Calculated properties

[DFT (PBE)] MnS (space group R-3m), with the lattice vectors of MnSe: calculated band gap = 1.2 eV
[GW (G₀W₀@PBE)] tetragonal BaTiO3 (space group P4mm), -1.2% biaxial strain in the (001) plane: calculated band gap = 3.4 eV; vs observed: unstrained BaTiO3 (tetragonal, P4mm): band gap 3.2 eV (approximate)
[DFT (PBEsol)] Ni2InSb (space group Pmn2_1): calculated band gap = 0.0 eV
[LAK] Ba3TaSn2O9 (space group P4/mmm), with the lattice vectors of Ba3TaTi2O9: calculated band gap = 0.0 eV
[optB88-vdW] Sn2HfGeSi2N8 (space group Cm): calculated band gap = 1.0 eV
[HSE06@PBE] ordered Cd0.5Zn0.5Te (space group Cm), (001) biaxial strain, ε = -1.5%: calculated band gap = 1.6 eV
[RPBE] GeTe, ultrathin sheet, -1.5% in-plane biaxial strain: calculated band gap = 0.8 eV
[revPBE] KSn2AsF2 (space group P-6m2), at 2 gigapascals (remark: doubtful: so small a gap may close between the k-points): calculated band gap = 0.0 eV
[HSE06@PBE] wurtzite CdTe (space group P63mc), +3% biaxial strain in the (0001) plane, other dimensions held: calculated band gap = 1.1 eV; vs observed: CdTe (P63mc): band gap 1.47 eV (film, UV-Vis absorption)
[MS2] Pb2NbSnSe6 (space group P4/mmm): calculated band gap = 0.0 eV
[GW (G₀W₀@PBE)] rock-salt RbH: calculated band gap = 5.1 eV; vs observed: optical gap 4.91 eV (at an unstated temperature, by optical transmission)
[PBE+U] CuCl (space group P4/nmm): calculated band gap = 2.5 eV; vs observed: CuCl (F-43m): band gap 3.4 eV
[DFT (PBE)] Ga2SbB3N6 (space group P3m1), with the lattice vectors of Ga2AlB3N6: calculated band gap = 0.4 eV
[DFT (PBEsol)] ordered GaAs0.5Sb0.5 (space group R3m), ε_[0001] = +4.5%, uniaxial: calculated band gap = 0.0 eV; vs observed: unstrained GaAs0.5Sb0.5 (alloy, F-43m): band gap 0.81 eV
[HSE06@PBE] SnSSe, ultrathin sheet: calculated band gap = 1.6 eV
[DFT (r2SCAN)] Ca3Ag3AsP2 (space group P3): calculated band gap = 0.0 eV